formula	space group	theory	result	lab value
La4RhIrAu2	P2/m, no. 10	r2SCAN	iridium 5d occupation number per atom 8.1; normalized first moment of the occupied Ir 5d projected density of states about E_F -2.54 eV; gold 5d occupation number per atom 9.6; normalized first moment of the occupied Au 5d projected density of states about E_F -4.94 eV	-
Cs3Ca(AsO4)2	C2/m	r2SCAN	volume per atom 18.9 A^3/atom	-
GdCl3·6H2O	P2/c, no. 13	r²SCAN+rVV10	elastic modulus c44 7.3 GPa; elastic modulus c55 11.5 GPa; elastic modulus c66 13.3 GPa; elastic modulus c15 3.9 GPa; elastic modulus c25 1.5 GPa; elastic modulus c35 -2.1 GPa	-
zinc-blende CdS	-	r2SCAN	modulus of rigidity 17.1 GPa; Young's modulus 46.8 GPa; Poisson's ratio (μ) 0.37; crystallographic density D_x 4.72 g/cm3; bulk modulus B 60.5 GPa; A^U 1.4	density = 4.82 g/cm³ (cubic); CdS (P63mc): bulk modulus = 62 GPa; CdS (hexagonal, P63mc): shear modulus = 15 GPa (293 K, polycrystal average from single-crystal data), Young's modulus = 42 GPa (293 K, polycrystal average from single-crystal data), Poisson's ratio = 0.38 (293 K, polycrystal average from single-crystal data)
YSc2Al2	Cmcm, no. 63	r2SCAN	d_NN(Sc–Al) 2.91 Å; d_NN(Y–Al) 3.04 Å	-
HoB6	Pm-3m, no. 221	r2SCAN	Bader partial charge averaged over Ho sites 1.89 e; Bader partial charge averaged over B sites -0.32 e	-
Y8PtP3Te4	R-3m	r²SCAN+rVV10	Drude plasma energy ħΩ_p 1.94 eV; RMS Fermi velocity 2.82 ×10⁵ m/s; ρ_0 × λ 40.6 ×10⁻¹⁶ Ω m²; minimum unscreened plasma frequency 1.93 eV; highest plasma frequency ω_p in any direction 1.97 eV; resistivity–mean free path product along the best axis 38.9 ×10⁻¹⁶ Ω m²	-
FrCeS2	P6_3/mmc, no. 194	r²SCAN+rVV10 shifted to the HSE06 gap	direct absorption onset at α = 1 μm⁻¹ 2.92 eV; theoretical absorption onset relative to the band gap 0.06 eV; direct absorption onset at α = 10 μm⁻¹ 5.31 eV; direct absorption coefficient at 589 nm 0.00 per μm; ideal PCE at 0.5 μm absorber thickness (direct transitions only) 4.8 %	-
SrFeIrP2	I-4m2, no. 119	r2SCAN	principal component of the electric field gradient at the phosphorus site 1.83 ×10²¹ V/m²; EFG asymmetry (P) 0.65	-
CsRbNpCl6	P-31c, no. 163	r²SCAN+U	occupied Np 5f band center relative to the valence band maximum -0.77 eV; chlorine 3p occupation number per atom 5.5; occupied Cl 3p band center relative to the valence band maximum -1.48 eV	-
Sc6Sb2As3Te	C2/m, no. 12	r2SCAN	optical absorption per unit volume of a small spherical particle in water between 400 and 700 nm 11 μm²/μm³; optical absorption per unit volume of a small spherical particle in water between 700 and 1350 nm 5.3 μm²/μm³	-
C10H8CdN6S2	Cmce, no. 64	r²SCAN+rVV10	density of states effective mass of holes 10 mₑ; valence band effective density of states N_v at 300 K 7.9e+20 cm⁻³; energy offset between the first and second valence bands 0.00 eV	-